Simulation summary

With LDA, we obtain for Na2AgAs [Cmcm] a volume per atom of 20.9 A^3/atom. In the lab, Na2AgAs (C2221) shows a volume of 22.60 Å³/atom (diffraction). Calculations on the (001) surface of rock-salt LaSb [Fm-3m] (19.6 Å film) with PET-OMat-S (machine-learned potential) yield a surface formation energy of 0.48 J/m². Calculations on the (110) face of zinc blende boron monophosphide (6.4 Å slab) with PBEsol yield a nearest-neighbor distance averaged over all atoms of 1.909 angstrom, a geometric slab thickness excluding atomic radii of 5.084 angstrom and a shortest interatomic distance d_min of 1.888 angstrom. Calculations on the (11-20) face of trigonal Al₃PAs₂ [P3m1] (4.0 Å slab) with r2SCAN+D3(BJ) (remark: doubtful: it includes the strain energy of another functional's geometry) yield a surface formation energy of 0.84 J/m². With rev-vdW-DF2, we obtain for trigonal ZrOS (zirconium oxide sulfide) [P3m1] a volume per atom of 17.1 A^3/atom. When ZrOS (P213) is measured, the volume is 15.40 Å³/atom (diffraction). Calculations on a Mo-on-Nb substitution in L21 NbNi₂Al (substituted fraction x = 1/8) with PBEsol yield a substitution energy of 0.97 eV. With AM05, we obtain for LiFeP [P4/nmm] a DOS within ~0.4 eV of E_F of 0.502 states/eV per atom. Calculations on a sheet of orthorhombic TlI (thallous iodide) [Cmcm] (1-layer slab) with HSE06@PBE yield a theoretical electronic band gap of 3.38 eV. Measurements on bulk TlI (Cmcm) find a band gap of 2.8 eV. Calculations on a sheet of 3R-MoS2 [R3m] (5 layers) with PBE+D3(BJ) yield a nearest-neighbor distance averaged over all atoms of 2.399 angstrom, a height difference Δz between the highest and lowest atoms of 27.18 angstrom and a mean interlayer spacing ⟨d⟩ of 6.011 angstrom. With PBEsol, we obtain for Cu2S [P43212] a theoretical lowest direct band-gap energy E_dir of 0.966 eV. In experiments on Cu2S (γ (chalcocite), P21/c), the smallest direct gap is 1.7 eV (film, 300 K, transmission and reflection). Calculations on the (010) face of orthorhombic Ta₃CN₂ [Ama2] (13.5 Å slab) with PBE (remark: doubtful: it includes the strain energy of another functional's geometry) yield a surface formation energy of 3.51 J/m². With SevenNet-0+D3(BJ) (machine-learned potential), we obtain for cubic LaGd₃Pt₄Bi₄ [P-43m] a Hill shear modulus of 25.75 GPa, a Hill-averaged Young's modulus of 70.56 GPa, a Γ-point frequency of the computational cell's topmost phonon branch of 144.2 cm^-1, a ΔE_mix vs. F-43m GdPtBi and F-43m LaPtBi of 3.110 meV atom⁻¹, a Poisson's ratio (Voigt–Reuss–Hill average) of 0.370 and a longitudinal wave velocity of the polycrystalline aggregate of 3.216 km s⁻¹. Calculations on Y2GaAlN4 [Cm] with r2SCAN yield a volume per atom of 14.5 A^3/atom. Calculations on hexagonal Al₃BN₄ [P-6m2] with rVV10 yield a formation enthalpy of -0.72 eV atom⁻¹. With LDA, we obtain for a sheet of rhombohedral SnCdSSe [R3m] (2 monolayers) a theoretical electronic band gap of 0.70 eV. With GFN1-xTB (tight binding), we obtain for P substituting for S in NbSSe [R3m] (8.33% P) a DOS within ~0.4 eV of E_F of 0.920 states/eV per atom. Calculations on the (110) face of B1 strontium monotelluride (4.8 Å slab) with HSE06+D3(BJ) yield a theoretical lowest direct band-gap energy E_dir of 2.964 eV. In the lab, bulk SrTe (Fm-3m) shows a smallest direct gap of 3.6 eV (optical spectroscopy). With r2SCAN, we obtain for anti-CdI2-type disilver fluoride a volume per atom of 14.8 A^3/atom. Experimentally, it has a volume of 14.56 Å³/atom (diffraction). With HSE06@PBE, we obtain for In2GaAlSe6 [Cm] a theoretical lowest direct band-gap energy E_dir of 1.959 eV. With PBE+D3(BJ), we obtain for a sheet of tetradymite-type Sb₂SeTe₂ [R-3m] (2 monolayers) an ionisation energy of 4.69 eV. With r2SCAN, we obtain for tetragonal ScSbO₄ [I-4] a theoretical largest spacing between adjacent energy levels near the Fermi level of 4.359 eV and a theoretical electronic gap between occupied and empty levels of 4.359 eV. Calculations on a neutral Re-on-Ta antisite in orthorhombic TaRe [Cmmm] (32-atom host supercell) with r2SCAN yield a DOS within ~0.4 eV of E_F of 0.535 states/eV per atom. Calculations on cubic ordered Si₀.₃₇₅Ge₀.₆₂₅ [P-43m] with Tersoff (force field) yield a Γ-point frequency of the computational cell's topmost phonon branch of 438.7 cm^-1 and a mixing enthalpy (reference states: Ge and Si, both in space group Fd-3m) of 7.829 meV atom⁻¹. Calculations on rhombohedral GaAlO₃ [R3] with SevenNet-0 (machine-learned potential) yield a Hill shear modulus of 95.81 GPa, a Hill-averaged Young's modulus of 243.9 GPa, a stiffness matrix element C11 of 374.3 GPa, a stiffness matrix element C12 of 150.2 GPa, a stiffness matrix element C13 of 77.52 GPa and a stiffness matrix element C33 of 284.7 GPa. Calculations on the (0001) face of corundum-type indium sesquioxide (12.3 Å slab) with PBE yield an ionisation energy of 6.28 eV. Measurements on In2O3 (Ia-3) find an ionisation energy of 8.15 eV. Calculations on hexagonal LuOs₃B₂ [P6/mmm] with r2SCAN yield a DOS within ~0.4 eV of E_F of 0.552 states/eV per atom. With SCAN, we obtain for a sheet of monoclinic CdZnCl₂Br₂ [Cm] (2 monolayers) an ionisation energy of 7.55 eV. With PBE, we obtain for a Ta-on-Nb substitution in WC-type niobium mononitride (substituted fraction x = 1/18) a DOS within ~0.4 eV of E_F of 0.121 states/eV per atom. Calculations on the (10-10) face of rhombohedral CoAl (cobalt monoaluminide) [R-3m] (6.3 Å slab) with LDA yield a DOS within ~0.2 eV of E_F of 1.097 states/eV per atom, a spin polarization near the Fermi level of -30.75 % and a largest local spin magnetic moment μ_spin of 0.759 μB. With PBEsol, we obtain for the (001) surface of galena (PbS) [Fm-3m] (5.9 Å film) an electron affinity (EA) of 2.90 eV. In experiments on PbS (Fm-3m), the electron affinity is 4.6 eV (300 K). With PBEsol, we obtain for the (110) face of tetragonal PtCoGeSi [P4mm] (7.0 Å slab) a nearest-neighbor distance averaged over all atoms of 2.349 angstrom, a geometric slab thickness excluding atomic radii of 4.926 angstrom and a shortest interatomic distance d_min of 2.211 angstrom. Calculations on neutral O in an interstitial position in body-centered cubic elemental rubidium (32-atom supercell, elemental reference states) with PBEsol yield a formation energy of -2.98 eV.